Computed values

Ba2TiSnO6 (Fm-3m), at 4 GPa by DFT (PBEsol) → cell volume per atom 13.0 Å³ per atom
VMnAsP (P3m1, No. 156), at 6 GPa by DFT (PBEsol) → magnetic moment per atom 0.34 Bohr magnetons per atom
Cr2PdC2 (Immm, No. 71) by DFT (PBE) → ΔHf 0.29 eV per atom
MoWB4 (R-3m, No. 166), +0.75% biaxial strain in the (10-10) plane by PET-OMAD-S (machine-learned potential) → cell volume per atom 9.1 Å³ per atom
Al4GaInN6 (Cm, No. 8) by HSE06@PBE → calculated band gap 3.56 eV
TiHf2S6 (P-3m1, No. 164), on the lattice of Hf2TiSe6 by r2SCAN+D3(BJ) → mean distance to the closest neighbouring atom 2.532 angstrom, mean distance d_avg of the 3 nearest atoms from the S site 2.532 angstrom
Au2In2O3S3 (C2, No. 5) by PW91 → me* 0.57 m₀
Sb2Te3, ultrathin sheet, +3% biaxial strain in its plane by PBE+D3(BJ) → energy relative to the unstrained structure 12.47 meV/atom, mean in-plane 2D stress (positive = tensile) 2.121 N/m
Cd7S5Se2 (I-4m2, No. 119) by PBE+D3 → ΔHf -0.69 eV per atom
tetragonal WSi2 (I4/mmm, No. 139), -2.4% uniaxial strain along [001] by DFT (PBE) → cell volume per atom 13.4 Å³ per atom; vs observed: unstrained WSi2 (I4/mmm): volume 13.48 Å³/atom (diffraction)
CaBa2As2 (Cmc2_1, No. 36), +1.2% biaxial strain in the (001) plane by DFT (PBEsol) → orientationally averaged effective hole mass (harmonic average) 0.482 m₀, energy relative to the unstrained structure 1.638 meV/atom, average of the two in-plane principal stresses (tension taken as positive) 0.626 GPa
MgO (P6_3/mmc, No. 194) by HSE06@PBE → calculated direct gap Eg,dir 4.343 eV; vs observed: MgO (Fm-3m): band gap 7.8 eV (direct)
Co2Fe2TiY (Imm2, No. 44) by DFT (PBE) (remark: doubtful) → ΔHf -0.17 eV per atom
Co6MgP4 (P-6m2, No. 187), +2% uniaxial strain along [0001], other dimensions held by DFT-LDA → average DOS within approximately ±0.4 eV of the Fermi level 0.602 states/eV per atom
Sn5Ge3Si4 (P3m1, No. 156) by DFT (PBEsol) → a 4.174 angstrom, unit-cell parameter c 21.00 angstrom, ρ 4.840 g cm⁻³, mean distance to the closest neighbouring atom 2.516 angstrom, shortest Ge–neighbor distance in the first coordination shell 2.430 angstrom, maximum distance from Ge to its first-shell neighbors 2.656 angstrom
zinc-blende InSb (F-43m) by PET-OMat-S+D3(BJ) (machine-learned potential) → cell volume per atom 35.2 Å³ per atom; vs observed: volume 33.98 Å³/atom (diffraction)